Simulation summary

## PdAg in P21/m
EAM (force field) results
cell volume per atom: 15.8 A^3/atom

## orthorhombic SnSb (tin antimonide) in Pmna
GGA-PBEsol results
cell volume per atom: 27.6 A^3/atom
observed: SnSb (Fm-3m): volume = 28.79 Å³/atom (diffraction)

## trigonal CdHg3Zn4Se8 in P3m1, (10-10)-plane biaxial strain: -1.6%
HSE06 results
cell volume per atom: 25.8 A^3/atom

## monoclinic Cs4Rb4ZnHgBi4 in C2/m, under 0.5 GPa pressure
GGA-PBEsol results
cell volume per atom: 49.8 A^3/atom

## hexagonal Co2B (dicobalt boride) in P63/mmc
HSE06 results
cell volume per atom: 9.2 A^3/atom
observed: Co2B (I4/mcm): volume = 8.85 Å³/atom (diffraction)

## monoclinic AgBi2F8 in C2/m
GGA-PBEsol results
cell volume per atom: 13.5 A^3/atom

## hexagonal Co3Ni in P63/mmc
EAM (force field) results
cell volume per atom: 11.1 A^3/atom

## HfNbF6 in I4/mmm
OFR2 results
cell volume per atom: 17.5 A^3/atom